Simulation summary

Compound & Space group & Case & Method & Remark & Result & lab value \\
\hline
rhombohedral SrCu$_{4}$As$_{2}$ & R$\bar{3}$m, #166 & - & DFT-r2SCAN & - & crystallographic density D$_{x}$ 6.93 g cm⁻³; E$_{hull}$ (compound itself excluded from the hull) 28 meV atom⁻¹; E$_{coh}$ 3.71 eV/atom; total density of states (TDOS) at E$_{F}$ 0.21 per eV per atom & - \\
orthorhombic MgUB$_{2}$O$_{7}$ & Pbcm, #57 & - & DFT-r2SCAN & - & formation energy -2.95 eV/atom & - \\
trigonal NaCd$_{2}$SbTe & P$\bar{3}$m1, #164 & - & DFT-r2SCAN & - & atomic volume 30.4 A^3/atom & - \\
Hg4ZrCl5 & Cmmm & - & r2SCAN+D4 & - & atomic volume 30.1 A^3/atom & - \\
rhombohedral MgPtSn & R$\bar{3}$m, #166 & wavelength: 633, thickness: 10 & r2SCAN, from the optical spectrum & - & ħω_p (Drude) 5.67 eV & - \\
tetragonal K$_{3}$ZnH$_{5}$ & I4/mcm, #140 & - & r2SCAN+rVV10 & - & atomic volume 16.8 A^3/atom & volume = 17.83 Å³/atom (diffraction) \\
NiAs-type TiTe & P63/mmc & - & r2SCAN+rVV10 & the magnetic order is undecided & spontaneous magnetization 0.02 T; Fermi-level spin polarization magnitude 5 %; ferromagnetic stabilization energy relative to the lowest competing magnetic order 0.0 meV per magnetic atom & - \\
tetragonal Sr$_{2}$ZnO$_{2}$Br$_{2}$ & I4/mmm, #139 & - & r2SCAN+rVV10 & - & calculated energy band gap 2.22 eV & - \\
cubic Sc$_{2}$TcOs & Fm$\bar{3}$m, #225 & - & DFT-r2SCAN & - & calculated energy band gap 0.00 eV & - \\
ZrPtP & Pnma & wavelength: 633, thickness: 10 & PBEsol, from the optical spectrum & - & ħω_p (Drude) 2.90 eV & - \\
Li2Si4O9 & R3 & - & r2SCAN+rVV10 & - & formation energy -2.88 eV/atom & - \\
defect chalcopyrite HgGa$_{2}$Te$_{4}$ & - & - & r2SCAN, of the electrons alone, at long wavelengths & - & birefringence 0.034; index of refraction 3.170 & - \\
orthorhombic YAlC & Cmcm, #63 & - & r2SCAN+rVV10 & - & atomic volume 16.3 A^3/atom & - \\
tetragonal AgAlSnTe$_{4}$ & I$\bar{4}$, #82 & - & r2SCAN+rVV10 & - & calculated energy band gap 0.72 eV & - \\
rhombohedral BaNdO(BO$_{3}$) & R32, #155 & - & DFT-HSE06 & 4f levels left out & calculated minimum direct band gap 4.81 eV & - \\
3R-Ta$_{2}$CS$_{2}$ & - & - & r2SCAN+rVV10 & - & formation energy -1.08 eV/atom & - \\
rhombohedral NaZn$_{4}$P$_{3}$ & R$\bar{3}$m, #166 & - & r2SCAN, harmonic & - & r2SCAN frequency of the lowest optical mode at Γ (negative values denote imaginary frequencies) 47 cm^-1; highest Γ-point phonon frequency without LO-TO splitting (r2SCAN) 333 cm^-1; lowest cell-doubling phonon frequency (r2SCAN, negative if imaginary) -19 cm^-1; frequency of the leading phonon instability in r²SCAN (negative, 0 if no mode is unstable) -19 cm^-1; highest frequency in the r²SCAN phonon dispersion 363 cm^-1 & - \\
orthorhombic Na$_{2}$SiN$_{2}$ & Ibam, #72 & - & DFT-r2SCAN & - & formation energy -0.77 eV/atom & - \\
SbCOI3 & P4mm & - & DFT-HSE06 & - & calculated minimum direct band gap 0.52 eV & - \\
monoclinic La$_{2}$BrF$_{7}$ & Cm, #8 & - & r2SCAN+rVV10 & - & formation energy -3.64 eV/atom & - \\
CdCl2-type MgCl$_{2}$ & - & - & DFT-HSE06 & - & calculated energy band gap 6.97 eV & band gap = 9.2 eV \\
triclinic Ag$_{2}$ZnCl$_{6}$ & P1, #1 & - & r2SCAN+rVV10 & - & crystallographic density D$_{x}$ 3.94 g cm⁻³; E$_{hull}$ (compound itself excluded from the hull) 33 meV atom⁻¹; E$_{coh}$ 2.59 eV/atom & - \\
hexagonal ordered Ba$_{0.5}$Sr$_{0.5}$Tl$_{3}$ & P$\bar{6}$m2, #187 & - & DFT-r2SCAN & - & magnetic moment per atom 0.00 Bohr magnetons per atom & - \\
tetragonal CsKTe & P4/nmm, #129 & element: Cs & PET-MAD, harmonic (on a structure that the potential relaxed and DFT didn't) & - & lowest Γ-point optical phonon frequency from a machine-learned potential (negative if imaginary) 38 cm^-1; MLIP highest zone-center phonon frequency without the non-analytical correction 138 cm^-1; lowest phonon frequency at cell-doubling wavevectors from a machine-learning potential (negative if imaginary) 18 cm^-1; wavenumber of the largest imaginary mode from a machine-learned force field (written as negative, 0 if absent) 0 cm^-1; maximum phonon frequency (machine-learning potential) 157 cm^-1; ⟨ω$_{ph}$⟩ (ML potential) 74 cm^-1 & - \\